Computed values

TM gives Au2InSn (No. 123) (keeping the Au2AgSn lattice) (remark: doubtful) a mean Fermi velocity of 8.983 10⁵ m/s.
DFT-PBEsol predicts that AuBi3O6 (P2/m) has an energy of formation of -1.0 eV/atom.
QSGW gives Ba2SnTiO6 (No. 225) a calculated smallest direct gap of 5.849 eV.
hybrid DFT (HSE06) predicts that alpha-tellurium(IV) oxide (+3% biaxial strain parallel to (001)) has a volume of 16 Å³/atom. Experiment gives unstrained TeO2 (P41212) a volume of 14.70 Å³/atom (diffraction).
r²SCAN+rVV10 gives RhCu4Al5 (No. 12) (+3% biaxial strain parallel to (010)) a volume of 14 Å³/atom.
DFT-PBEsol predicts that SrZrF6 (R-3) has a volume of 22 Å³/atom.
PET-MAD-S 1.6 (machine-learned potential) gives Ti2PSn (No. 194) a lowest optical phonon at the zone centre (negative if imaginary) of 83.98 cm⁻¹.
r²SCAN+D3(BJ)-ATM predicts that C4H10N4O2 (No. 14) has an energy of formation of -0.2 eV/atom.
DFT (r2SCAN) gives TaMnIrNi (No. 47) (keeping the VMnIrNi lattice) a net moment of 0.7 μB/atom.
r²SCAN+D3(BJ) gives CSe (No. 62) (under 0.5 GPa) an onset of strong absorption (10 per μm) of 2.687 eV, a reflectance at 589 nm of 20.04 %, a refractive index at 589 nm of 2.621, an extinction coefficient at 589 nm of 0.000, a refractive index at 193 nm of 0.862 and an extinction coefficient at 193 nm of 0.575.
DFT (r2SCAN) gives Li2Ba2BiSb (Imma) (+2% biaxial strain in the (001) plane) a volume of 33 Å³/atom.
DFT (r2SCAN) predicts that TiAlN2 (No. 8) has a density of states within about 0.4 eV of the Fermi level of 0.304 states/eV per atom and an energy relative to the P3m1 order of -79.24 meV/atom.
vdW-DF-C09 predicts that CoNi5Cu4 (No. 123) (remark: doubtful: the average over energy may be far from the value at the Fermi level itself, and can even change the other way) has a density of states within about 0.2 eV of the Fermi level of 1.111 states/eV per atom.
hybrid DFT (HSE06) gives R-Nb2O5 (C2/m) (+1.5% biaxial strain in the (100) plane) a calculated smallest direct gap of 4.610 eV. Experiment gives unstrained Nb2O5 (orthorhombic, Pbam) a band gap of 3.5 eV.
HSE06+D3(BJ) predicts that Y4Bi2Se9 (No. 2) (remark: doubtful) has a mean electron mass of 0.61 m_e.
DFT-PBEsol gives MnNi15 (No. 221) an energy of formation of 0.1 eV/atom.